First-principles data

TiSiO4 [Cmmm], (100) surface, 6.3 Å film by DFT (PBE) => computed direct gap Eg,dir 3.330 eV
monoclinic WSSe [Cm], 2D sheet, layer count 3 by rev-vdW-DF2 => computed direct gap Eg,dir 1.472 eV; vs lab value: WSSe (alloy, P63/mmc): optical gap = 1.77 eV (1 layer, micro-photoluminescence peak)
monoclinic Zr2S2SeTe [Pm], 2D sheet, layer count 2 by r²SCAN+D3(BJ)-ATM => computed direct gap Eg,dir 0.335 eV
monoclinic PbCaF4(010) surface [P2_1/m], slab thickness = 5.6 Å by DFT (PBEsol) => computed direct gap Eg,dir 4.699 eV
monoclinic ZrHfO4(001) surface [P2_1], slab thickness = 10.5 Å by hybrid DFT (HSE06) => computed direct gap Eg,dir 3.315 eV
monoclinic Ga2SeS [C2/m], 2D sheet, layer count 2 by HSE06@PBE => computed direct gap Eg,dir 2.623 eV
monoclinic TiZrO4 [P2/c] by HSEsol => computed direct gap Eg,dir 4.326 eV; vs lab value: TiZrO4 (alloy, Pbcn): band gap = 3.65 eV (diffuse reflectance at room temperature)
hexagonal InTe [P6_3/mmc] by hybrid DFT (HSE06) => computed direct gap Eg,dir 0.942 eV; vs lab value: InTe (P63/mmc): band gap = 2.1 eV (film, 1 layer, scanning tunnelling spectroscopy)